Computed values

MnRh2WO8 [P2/m]
functional: HSE06
total magnetic moment per atom: 0.25 μB per atom

CoCrSb [Pnma, orthorhombic]
functional: HSE06
remark: doubtful: it relaxed to a cell whose proportions differ from the given one's by over 8%
total magnetic moment per atom: 0.66 μB per atom

VAu$_{4}$ [C2/m, monoclinic]
functional: LDA
total magnetic moment per atom: 0.00 μB per atom
measured: VAu4 (phase not stated): saturation moment per atom 0.166 μB (4.2 K, at 44 kOe, ordered by annealing under compression)

Ti$_{7}$Fe$_{4}$Co$_{2}$ [C2/m, monoclinic]
functional: BEEF-vdW
total magnetic moment per atom: 0.27 μB per atom

IrMn [P4/mmm, tetragonal]
functional: r²SCAN
total magnetic moment per atom: 0.00 μB per atom

Co$_{2}$Cu$_{3}$Ni$_{3}$ [Pm, monoclinic]
functional: HSE06
total magnetic moment per atom: 0.75 μB per atom

Fe$_{3}$As [Pm$\bar{3}$n, cubic]
functional: optB88-vdW
total magnetic moment per atom: 1.73 μB per atom

CrP$_{2}$Se$_{6}$ [R3, rhombohedral], -3% (0001) biaxial strain
functional: HSE06
total magnetic moment per atom: 0.23 μB per atom

FeRh$_{3}$ [P6$_{3}$/mmc, hexagonal]
functional: HSE06
remark: not the ground state
total magnetic moment per atom: 1.19 μB per atom

UBiTe [P4/nmm, tetragonal]
functional: HISS
total magnetic moment per atom: 0.96 μB per atom
measured: saturation moment per atom 0.7333 μB (single crystal, along c, 2 K, VSM magnetisation against field)

MnPd$_{5}$As [P4/mmm, tetragonal], -3% equibiaxial strain in (001), other strain components zero
functional: PBEsol
remark: not the ground state
total magnetic moment per atom: 0.00 μB per atom

NpCuPO [P4/nmm], +1.6% uniaxial strain along [001]
functional: r²SCAN
total magnetic moment per atom: 0.78 μB per atom

Ni$_{5}$FeCo$_{4}$ [P4/mmm, tetragonal], same cell size and shape as Mn$_{5}$FeCo$_{4}$
functional: LDA
total magnetic moment per atom: 1.26 μB per atom

Pr$_{2}$Fe$_{2}$O$_{3}$Se$_{2}$ [I4/mmm, tetragonal]
functional: PBEsol
total magnetic moment per atom: 1.19 μB per atom

Mn2Co5Si [Pbam]
functional: vdW-DF2
remark: doubtful: the result may owe much to the strain of another method's geometry
total magnetic moment per atom: 1.32 μB per atom

Ce2Cu2Cd [Immm]
functional: r²SCAN
total magnetic moment per atom: 0.40 μB per atom

TiNi6Ge6 [P6/mmm]
functional: PBEsol
total magnetic moment per atom: 0.05 μB per atom

CrAl [Fd$\bar{3}$m, cubic]
functional: WC
total magnetic moment per atom: 0.00 μB per atom

TiTaCo$_{3}$Ir [R3m, rhombohedral]
functional: r²SCAN
total magnetic moment per atom: 0.64 μB per atom

CrV2CN2 [I4/mmm]
functional: optB88-vdW
remark: not the ground state
total magnetic moment per atom: 0.20 μB per atom

HoCoC [P42/mmc]
functional: PBEsol+SOC
total magnetic moment per atom: 1.37 μB per atom

PtNO$_{2}$F$_{6}$ [Cmmm, orthorhombic], uniaxially strained by +0.8% along [010]
functional: rev-vdW-DF2
total magnetic moment per atom: 0.10 μB per atom

Hf$_{4}$Fe$_{4}$Cu$_{2}$Rh$_{2}$AlIn$_{3}$ [Fmm2, orthorhombic], -1% (001) biaxial strain
functional: r²SCAN
total magnetic moment per atom: 0.19 μB per atom

MnCrP$_{2}$ [P6$_{3}$/mmc, hexagonal]
functional: WC
total magnetic moment per atom: 0.29 μB per atom

H$_{4}$Pb$_{2}$CuO$_{4}$Br$_{2}$ [P4mm, tetragonal]
functional: TASK
total magnetic moment per atom: 0.08 μB per atom

FePt2Ni [P4/mmm]
functional: HSE06
total magnetic moment per atom: 1.41 μB per atom

Pd6MnNiS8 [P2/m], +1% uniaxial strain along [100]
functional: PBEsol
total magnetic moment per atom: 0.22 μB per atom

Fe$_{5}$CoNi$_{2}$ [I4/mmm, tetragonal]
functional: r2SCAN-L
total magnetic moment per atom: 1.98 μB per atom

AlO3Ti [R-3], biaxially strained by +1% in the (0001) plane
functional: mBEEF
total magnetic moment per atom: 0.20 μB per atom

Fe3Cu4 [R3]
functional: r²SCAN
total magnetic moment per atom: 1.17 μB per atom

KLa$_{2}$MnO$_{5}$ [Immm, orthorhombic], ↑↑↓ spin order
functional: LDA
total magnetic moment per atom: 0.14 μB per atom

HfTiCoIn [P4mm, tetragonal]
functional: r²SCAN
total magnetic moment per atom: 0.36 μB per atom